DFT results

r²SCAN+rVV10 run on SrSnBr4 [P4/nmm, tetragonal] finished: volume per atom = 31 Å^3/atom
PW91 run on CeMg [Pm-3m, cubic] finished: volume per atom = 28 Å^3/atom [experiment: volume = 29.61 Å³/atom (diffraction)]
LDA run on InGaAsSb [P3m1, trigonal] finished: volume per atom = 28 Å^3/atom
MACE-MPA-0 (machine-learned potential) run on Sr2HfTiO6 [P4/mmm, tetragonal], -1.5% isotropic strain within the (001) plane finished: volume per atom = 13 Å^3/atom
PBE run on ordered Cs0.75Rb0.25F [Cmmm, orthorhombic], -1.5% axial strain in the [100] direction finished: volume per atom = 27 Å^3/atom
PBE run on CdZnSeTe [P3m1, trigonal] finished: volume per atom = 30 Å^3/atom
LDA run on Sn2PbSi5 [Cmm2, orthorhombic] finished: volume per atom = 24 Å^3/atom
PBEsol run on Mg10GaAs [Amm2] finished: volume per atom = 21 Å^3/atom
PBEsol run on ZrMoCoSi2 [I-4m2], +1% biaxial strain in the (001) plane finished: volume per atom = 15 Å^3/atom
PBEsol run on La2AlNiO6 [P4/mmm, tetragonal] finished: volume per atom = 11 Å^3/atom
PBEsol run on MoNb2N3 [P-3m1, trigonal] finished: volume per atom = 10 Å^3/atom
r2SCAN run on Sc3GaO6 [R3, rhombohedral] finished: volume per atom = 11 Å^3/atom
PBE run on HfN [P6_3/mmc, hexagonal] finished: volume per atom = 12 Å^3/atom [experiment: HfN (Fm-3m): volume = 11.53 Å³/atom (diffraction)]
r2SCAN run on GeSi7 [I-42m] finished: volume per atom = 20 Å^3/atom
rigid-ion Morse (force field) run on TiSiO4 [Cmmm, orthorhombic] finished: volume per atom = 9 Å^3/atom
r2SCAN run on ordered GeS0.5Se0.5 [R-3m, rhombohedral] finished: volume per atom = 21 Å^3/atom
r2SCAN run on ordered Sc0.5Ga0.5N [P3m1, trigonal] finished: volume per atom = 13 Å^3/atom
PET-OMAD-S+D3(BJ) (machine-learned potential) run on CaMgNH [I4_1md, tetragonal], +1.5% isotropic strain within the (100) plane finished: volume per atom = 13 Å^3/atom
r²SCAN+rVV10 run on ordered Si0.25Ge0.75 [P-4m2, tetragonal] finished: volume per atom = 22 Å^3/atom
r²SCAN+D3(BJ) run on WReS4 [Cm] finished: volume per atom = 18 Å^3/atom
PET-OMAD-S (machine-learned potential) run on WSe3 [P4/ncc] (remark: doubtful: it relaxed to a cell whose proportions differ from the given one's by over 8%) finished: volume per atom = 28 Å^3/atom
PBE run on face-centered cubic Pt finished: volume per atom = 16 Å^3/atom [experiment: volume = 15.08 Å³/atom (diffraction)]
PBEsol run on LiNO3 [R-3c, rhombohedral] finished: volume per atom = 9 Å^3/atom
MACE-MPA-0 (machine-learned potential) run on Y3InN4 [Pmmm, orthorhombic] finished: volume per atom = 14 Å^3/atom